crystal; space group; system; lab value; functional; result
Ag4TeO5; C2/c; -; -; HSE06; computed least direct gap 1.00 eV
Ta4CuC; C2/m; -; -; r2SCAN; magnetic moment 0.0 μB per atom
CaMn3Au2; P6/mmm; -; -; r2SCAN; formation energy -0.3 eV per atom
Y3Rh2Ge; Pnma; -; -; r2SCAN; volume 22 Å³ per atom
Mn7SF12; P1; -; -; r2SCAN+U+rVV10; volume 14 Å³ per atom
Fe2Co3Sn; P4/nmm; -; -; r2SCAN; "density 8.88 g/cm³; energy above competing phases 54 meV/atom; cohesive energy 4.55 eV/atom; states at Fermi level 0.15 per eV per atom"
SrMnSi2O6; C2/c; -; -; r2SCAN+U; magnetic moment 0.0 μB per atom
Co2Sb2O5; P41212; -; -; r2SCAN+U+rVV10; volume 13 Å³ per atom
platinum monosulfide; R-3m; -; "PtS (P42/mmc): cohesive energy = 921 kJ/mol, or 4.77 eV per atom (heats of formation); PtS (cooperite, tetragonal, P42/mmc): density = 10.04 g/cm³"; r2SCAN+rVV10; "density 10.06 g/cm³; cohesive energy 4.88 eV/atom; states at Fermi level 0.521 per eV per atom"
Cr7Ge; P4/nmm; spin polarization neglected; -; r2SCAN; formation energy 0.2 eV per atom
CuHfF2; I4/mmm; -; -; r2SCAN; "density 7.51 g/cm³; energy above competing phases 339 meV/atom; cohesive energy 5.28 eV/atom; states at Fermi level 0.42 per eV per atom"
CeCoB4; Pbam; compare: structure; -; PBEsol; "volume in PBEsol 9.66 Å³ per atom; formation energy in PBEsol -0.567 eV per atom; largest moment on an atom in PBEsol 0.00 μB"
YBi2SbTe6; P21/m; -; -; r2SCAN+rVV10; computed least direct gap 0.60 eV
cervantite (diantimony tetroxide); -; -; volume = 12.81 Å³/atom (diffraction); r2SCAN; volume 13 Å³ per atom
Co2Pt8Be7Ga3; P4/mmm; -; -; r2SCAN; formation energy -0.6 eV per atom
SrLaFeTiSiN3; P4/nmm; -; -; PBEsol; bulk modulus 140 GPa